First-principles data

According to LDA, C30H15IN9 (P1) (under 1 GPa) has a computed band gap of 0.00 eV.
According to GAM, HfFeSi (P4/nmm) (remark: doubtful: it relaxed to a cell whose proportions differ from the given one's by over 8%) has a lowest optical phonon at the zone centre (negative if imaginary) of 122.8 cm⁻¹.
At the mTASK level, Na2CdBr4 (Cmmm) (-2.25% uniaxial strain along [001], other dimensions held) (remark: doubtful) shows a hole mass (harmonic mean over directions) of 1.716 m_e.
At the MACE-MPA-0 (machine-learned potential) level, PtCuGaMg (F-43m) shows a bulk modulus of 111 GPa.
According to LDA, VMnAl2 (P4/mmm) (-3% biaxial strain parallel to (001)) has a density of states within about 0.2 eV of the Fermi level of 0.759 states/eV per atom, a mean Fermi velocity of 2.909 10⁵ m/s, a spin polarisation near the Fermi level of 6.01 %, a largest spin moment on one atom of 2.150 μB, a magnetocrystalline anisotropy (positive for an easy axis) of 0.051 meV/atom and a magnetocrystalline anisotropy per volume (positive for an easy axis) of 0.637 MJ/m³.
At the HSE06 level, Mg2GaSbN4 (Pm) shows a computed band gap of 1.78 eV.
According to HLE16, carbon bisulfide (Cmce) (under 3 GPa) has an electron effective mass of 1.31 m_e.
At the PET-OMat-S (machine-learned potential) level, ordered Hf2Fe2CoRhAl0.5In1.5 (Fmm2) shows a formation energy of -0.36 eV/atom.
At the LDA level, TaTiCoIn (P4mm) (lattice fixed to that of HfTiCoIn) shows a magnetic moment of 0.16 μB/atom.
At the PET-OMat-S (machine-learned potential) level, Lu5IrIn4 (P4/mmm) shows a lowest optical phonon at the zone centre (negative if imaginary) of 32.74 cm⁻¹.
According to vdW-DF2, Co2Ni2Cu3 (Imm2) (under 4 GPa) has a magnetic moment of 0.55 μB/atom.
At the HSE06 level, LiCaLuF6 (P3) (ε = +1.6% along [1-100], all other strain components zero) shows a computed smallest direct gap of 10.13 eV.
According to MACE-MPA-0 (machine-learned potential), Mn3Fe3Ga2 (Pmmm) has a lowest optical phonon at the zone centre (negative if imaginary) of 108.2 cm⁻¹.
According to PBEsol, Co2B3 (P63/mmc) has an elastic constant C33 of 622.5 GPa, an elastic constant C44 of 213.7 GPa, a Poisson's ratio (Hill average) of 0.333, a longitudinal speed of sound in a polycrystal of 8.158 km/s, a transverse speed of sound in a polycrystal of 4.080 km/s and an elastic Debye temperature of 685.5 K.
According to SevenNet-l3i5 (machine-learned potential), PrVO3 (Pm-3m) has a volume of 12.2 Å³/atom. In experiments on it, the volume is 11.77 Å³/atom (diffraction).
According to r2SCAN, MgHg2Zn3Te6 (P3m1) (-1.2% biaxial strain in the (10-10) plane) has a volume of 31.3 Å³/atom.